HNaS, (100)-oriented film, about 11 Å thick (on the ordered crystal's own axes), with Li for the outermost Na by HSE06@PBE => computed lowest direct bandgap 4.215 eV
ferroelectric LiO$_3$Ta (R3c) by RPBE => computed lowest direct bandgap 3.682 eV; vs experiment: smallest direct gap = 4.9 eV (298 K)
2H-AlN by DFT-HSE06 => computed lowest direct bandgap 5.377 eV; vs experiment: band gap = 6.28 eV
(0001)-oriented corundum-type Ga$_2$O$_3$ surface, 4.5 Å film by HSE06@PBE => computed lowest direct bandgap 4.040 eV; vs experiment: bulk Ga2O3 (α (corundum), R-3c): smallest direct gap = 5.3 eV
(11$\bar{2}$0)-oriented rhombohedral GaPSZn surface (R3m), 7.6 Å film by HSE06@PBE => computed lowest direct bandgap 3.208 eV
(10$\bar{1}$0)-oriented α-GaN surface, 5.5 Å film by HSE06@PBE => computed lowest direct bandgap 3.191 eV; vs experiment: bulk GaN (wurtzite, P63mc): band gap = 3.5 eV
(010)-oriented orthorhombic Ga$_2$InP$_3$ surface (Imm2), 11.8 Å film by HSE06@PBE => computed lowest direct bandgap 2.202 eV
brucite H$_2$MgO$_2$, 2D slab, 1 layer by r2SCAN+D3(BJ) => computed lowest direct bandgap 4.023 eV
(100)-oriented tetragonal SSe$_2$TeZn$_4$ surface (I$\bar{4}$2m), 5.7 Å film by WC => computed lowest direct bandgap 2.048 eV
trigonal MoSiSn (P3$_2$12) by DFT-r2SCAN => computed lowest direct bandgap 0.491 eV
monoclinic InGaO3 (C2/m) by r2SCANh => computed lowest direct bandgap 3.255 eV; vs experiment: band gap = 3.3 eV (β-Ga2O3 type, approximate)
SnGe2Se3 (Cm) by HSEsol => computed lowest direct bandgap 0.408 eV
S$_2$Si, (110)-oriented film, about 14 Å thick, with Te for the outermost S by DFT-PBE => computed lowest direct bandgap 1.709 eV
(100)-oriented orthorhombic ordered Zr$_{0.5}$Ti$_{0.5}$O$_2$ surface (Pmma), 5.8 Å film by DFT-PBE => computed lowest direct bandgap 2.594 eV; vs experiment: bulk Zr0.5Ti0.5O2 (alloy, Pbcn): band gap = 3.65 eV (diffuse reflectance at room temperature)
SiSe2 (I-42d) by HSE06@PBE => computed lowest direct bandgap 3.470 eV
(110)-oriented orthorhombic SSeSn surface (Imma), 13.5 Å film by HSE06@PBE => computed lowest direct bandgap 1.210 eV
(110)-oriented chalcopyrite InLiSe$_2$ surface, 4.2 Å film by DFT-PBEsol => computed lowest direct bandgap 2.455 eV; vs experiment: bulk InLiSe2 (orthorhombic, Pna21): band gap = 2.86 eV (direct)
rutile SnO2 (P42/mnm), (100) surface, 9.5 Å film by DFT-PBEsol => computed lowest direct bandgap 1.561 eV; vs experiment: SnO2 (P42/mnm): band gap = 3.5 eV (n-type electrode)
Sn2GeSe6 (C2/m), sheet, 2 layers by HSE06@PBE => computed lowest direct bandgap 0.890 eV
(11$\bar{2}$0)-oriented trigonal Mg$_3$STe$_2$ surface (P3m1), 4.4 Å film by HSE06@PBE => computed lowest direct bandgap 3.449 eV
hexagonal S$_2$Zr (P6$_3$mc), 2D slab, 1 layer by HSE06@PBE => computed lowest direct bandgap 2.876 eV
cubic Li$_2$O (Fm$\bar{3}$m) by HSE06@PBE => computed lowest direct bandgap 7.143 eV
monoclinic BiSb$_3$Te$_6$ (Cm), 2D slab, 1 layer by DFT-HSE06 => computed lowest direct bandgap 1.256 eV; vs experiment: bulk BiSb3Te6 (alloy, R-3m): band gap = 0.17 eV (FTIR absorption edge)
NaO3Br (P213), (001) surface, 13.3 Å film by HSE06@PBE => computed lowest direct bandgap 6.206 eV
(010)-oriented monoclinic ordered AlP$_{0.25}$As$_{0.75}$ surface (Cm), 6.0 Å film by HSE06@PBE => computed lowest direct bandgap 1.014 eV
(110)-oriented B1 HRb surface, 4.2 Å film by HSE06@PBE => computed lowest direct bandgap 3.597 eV; vs experiment: bulk HRb (Fm-3m): optical gap = 4.91 eV (at an unstated temperature, by optical transmission)
(11$\bar{2}$0)-oriented trigonal In$_3$P$_2$Sb surface (P3m1), 6.5 Å film by DFT-PBEsol => computed lowest direct bandgap 0.551 eV
γ-InSe (R3m), 2D slab, 3 layers by HSE06@PBE => computed lowest direct bandgap 1.393 eV; vs experiment: bulk InSe (rhombohedral, R3m): smallest direct gap = 1.35 eV
hexagonal GaSe (P$\bar{6}$m2), 2D slab, 4 layers by LDA+SOC => computed lowest direct bandgap 0.929 eV; vs experiment: bulk GaSe (ε, P-6m2): smallest direct gap = 2.03 eV (single crystal, 300 K, from excitonic lineshape fit to absorption edge, E perpendicular to c, optical absorption)
(11$\bar{2}$0)-oriented rhombohedral Cs$_2$O surface (R$\bar{3}$m), 4.3 Å film by DFT-HSE06 => computed lowest direct bandgap 1.482 eV; vs experiment: bulk Cs2O (R-3m): smallest direct gap = 2.2 eV (powder, 4.2 K, optical absorption)
6H-SZn (P6$_3$mc) by HSE06@PBE => computed lowest direct bandgap 3.191 eV; vs experiment: band gap = 3.84 eV (6H)
(001)-oriented monoclinic NbO$_4$Y surface (P2/c), 10.5 Å film by DFT (LDA) => computed lowest direct bandgap 3.470 eV; vs experiment: bulk NbO4Y (C2/c): optical gap = 4.4 eV (luminescence excitation spectrum)